Simulation summary

We ran DFT (r2SCAN) on BeCu2SnSeS3 in P1 (at 10 GPa) and found that its volume per atom is 17.3 Å³ per atom.

We ran DFT (r2SCAN) on monoclinic Mg2CdTe3 in Cc and found that its volume per atom is 34.3 Å³ per atom.

We ran DFT (r2SCAN) on tetragonal Na2Fe2OTe2 in I4/mmm and found that its volume per atom is 20.1 Å³ per atom.

We ran DFT (r2SCAN) on MgPb2SnTe4 in C2/m (at 3 GPa) and found that its volume per atom is 30.3 Å³ per atom.

In the lab, HgTe (F-43m) shows a volume of 33.50 Å³/atom (diffraction). When cubic mercuric telluride (HgTe) in F-43m is calculated with DFT-PBEsol, the volume per atom is 34.5 Å³ per atom.

We ran DFT-PBEsol on Rb2BiSbO4 in C2 (+3% uniaxial strain along [100]) and found that its volume per atom is 21.0 Å³ per atom.

When BeZn2STe2 in P63mc (+3% biaxial strain in the (11-20) plane) is calculated with PET-OMAD-S (machine-learned potential), the volume per atom is 24.0 Å³ per atom.

When zinc-blende beryllium telluride is calculated with GFN1-xTB (tight binding), the volume per atom is 21.4 Å³ per atom.

In experiments on unstrained CdS (F-43m), the volume is 24.81 Å³/atom (diffraction). When cubic cadmium sulphide in F-43m (uniaxial [111] strain of -1.5%) is calculated with vdW-DF2, the volume per atom is 27.8 Å³ per atom.

We ran WC on tetragonal KNaO in P4/nmm and found that its volume per atom is 16.4 Å³ per atom.

In the lab, Sb2Se3 (Pnma) shows a volume of 27.09 Å³/atom (diffraction). We ran HISS on monoclinic antimony triselenide (Sb2Se3) in P2_1/m and found that its volume per atom is 29.3 Å³ per atom.

We ran DFT-PBEsol on tetragonal ScRhNi2 in P4/mmm and found that its volume per atom is 13.0 Å³ per atom.

We ran AM05 on tetragonal Mg2AuGaSe4 in I-42m (under 2 GPa) and found that its volume per atom is 25.0 Å³ per atom.

When MgH4O2BrCl in Cm is calculated with MACE-MPA-0 (machine-learned potential) (remark: doubtful), the volume per atom is 15.5 Å³ per atom.

We ran r2SCAN+rVV10 on tetragonal CoGa2Se4 in I-42m (+0.75% isotropic strain within the (001) plane) and found that its volume per atom is 23.5 Å³ per atom.

We ran DFT-PBEsol on rhombohedral Y3N2 in R-3m and found that its volume per atom is 18.0 Å³ per atom.

As measured, unstrained SiS2 (Ibam) has a volume of 24.65 Å³/atom (diffraction). When orthorhombic silicon disulfide (uniaxial [100] strain of -0.5%) is calculated with r2SCAN+D3(BJ), the volume per atom is 24.1 Å³ per atom.

When monoclinic CuBSSe in Cc is calculated with PBE0, the volume per atom is 15.5 Å³ per atom.

When tetragonal Mg2CdZnO4 in P4mm (-1.5% isotropic strain within the (001) plane) is calculated with DFT (r2SCAN), the volume per atom is 10.6 Å³ per atom.

When orthorhombic TiSi4C5 in Imm2 is calculated with DFT (r2SCAN), the volume per atom is 10.9 Å³ per atom.

We ran rigid-ion Morse (force field) on orthorhombic BaSr2O3 in Immm and found that its volume per atom is 19.3 Å³ per atom.

When tetragonal ordered MgS0.8Te0.2 in I-4m2 is calculated with SevenNet-0 (machine-learned potential), the volume per atom is 25.0 Å³ per atom.

We ran OFR2 on PtCoO2 delafossite and found that its volume per atom is 10.1 Å³ per atom.

We ran DFT-PBEsol on orthorhombic ordered Pb2Ge1.5Si1.5 in Imm2 and found that its volume per atom is 28.4 Å³ per atom.